Mg2PbSe2Te (space group Cmc21) by r2SCAN → formation energy -1.05 eV per atom
LuCuP2Se6 (space group P-31c) by r2SCAN (remark: doubtful: it includes the strain energy of another functional's geometry) → formation energy -0.62 eV per atom
C4H8N2S2 (space group C2/c) by r2SCAN+rVV10 → formation energy -0.01 eV per atom
ordered CuGaS0.5Te1.5 (space group Pc), ordered, space group P1, 42% unlike pairs by HSE06 → formation energy -0.46 eV per atom
Al3Cu3SeS5 (space group P31m) by r2SCAN → formation energy -0.81 eV per atom
Mn4Ir2Co (space group R-3m) by PBEsol → formation energy 0.24 eV per atom
Ta3C4 (space group Immm) by PBEsol (remark: doubtful: the cell's symmetry or starting geometry may have kept it from a lower structure) → formation energy 0.27 eV per atom
V3CoNi2Si3 (space group P3m1) by SevenNet-0 (machine-learned potential) → formation energy -0.20 eV per atom
IrGe (space group P63mc) by PET-OMAD-S (machine-learned potential) → formation energy 0.32 eV per atom [measured: IrGe (Pnma): formation enthalpy -66.21 kJ/mol (direct synthesis calorimetry)]
CaZnSe2 (space group I-42d) by PBEsol → formation energy -1.17 eV per atom
TaPtSe3Te (space group Cm) by SCAN+rVV10 → formation energy -0.50 eV per atom
Ni2Ge (space group P63/mmc) by RPA@r2SCAN → formation energy -0.23 eV per atom [measured: Ni2Ge (Pnma): formation enthalpy -26.3 kcal/mol (298 K)]